DFT results

crystal & symmetry & system & functional & result & experiment \\
\hline
Co-Ni-Cu compound Co2Ni2Cu & P-3m1 & (10-10) slab, 6.4 Å film & PBEsol & calculated band gap 0.00 eV & - \\
low-temperature orthorhombic La2NiO4 & - & - & HSE06 & calculated widest gap near the Fermi level 2.395 eV; calculated gap between filled and empty levels 2.395 eV; largest spin moment on one atom 1.725 μB & optical gap = 4.0 eV (for charge-transfer excitations, at an unstated temperature), ordered moment = 1.7 μB (for Ni, roughly, by neutron diffraction) \\
Sc-Pd-Zn compound Sc3Pd2Zn & P4/mmm & (110) slab, 9.3 Å film & r2SCAN+SOC & density of states within about 0.2 eV of the Fermi level 0.737 states/eV per atom & - \\
Ba2Ti13O22 & Cmce & F substituting for O (site 5 of 7), 1 in 44 & BEEF-vdW & substitution energy 0.49 eV & - \\